ordered W0.5Mo0.5S1.5Se0.5 (P3m1), -2% isotropic strain within the (0001) plane
functional: GFN1-xTB (tight binding)
harmonic mean of the directional hole effective masses: 0.854 mₑ
ΔE vs. the undeformed cell: 9.336 meV atom⁻¹
mean in-plane stress σ_∥ (positive = tensile): -4.393 GPa

Sr8K2Si3S5 (Fmm2)
functional: PBE
volume: 31 Å³/atom

zinc-blende ZnSe, -2% isotropic strain within the (001) plane
functional: RPBE
volume: 25 Å³/atom
experimental value: unstrained ZnSe (F-43m): volume 22.76 Å³/atom (diffraction)

GaAl4Sb5 (Imm2), -1.5% biaxial strain in the (010) plane
functional: PBEsol
distance from Al to its farthest first-shell neighbor: 2.663 Å
strain along the (010) plane normal: 1.032 %

ordered Zr0.5Ti0.5Si0.75Ge0.25 (Pm)
functional: PBE
volume: 17 Å³/atom

GeSi5 (P3m1), +1.5% isotropic strain within the (0001) plane
functional: MS2
volume: 21 Å³/atom

ordered Mg0.5Zn0.5F2 (Cmmm), -2.25% isotropic strain within the (001) plane
functional: revPBE
volume: 12 Å³/atom

ThPdSn (F-43m)
functional: SCAN
conduction-band effective mass: 0.28 mₑ

WVSi4 (I41/amd)
functional: MACE-MPA-0 (machine-learned potential)
bulk modulus K: 236 GPa

ordered Ta0.5Nb0.5W (Pm)
functional: PET-OMAD-S (machine-learned potential)
volume: 17 Å³/atom

MoSSe, nanosheet, in-plane ε_xx = ε_yy = -2%
functional: PET-OMAD-S (machine-learned potential)
ΔE vs. the undeformed cell: 11.35 meV atom⁻¹
avg. in-plane σ_2D (tension > 0): -3.242 N/m

Ti2YLaO6 (P-3m1)
functional: MACE-MPA-0 (machine-learned potential)
polycrystalline shear modulus in the Voigt-Reuss-Hill approximation: 45.78 GPa
E_Hill: 124.4 GPa
elastic modulus C11: 180.3 GPa
elastic modulus C12: 116.2 GPa
elastic modulus C13: 127.6 GPa
elastic modulus C33: 236.1 GPa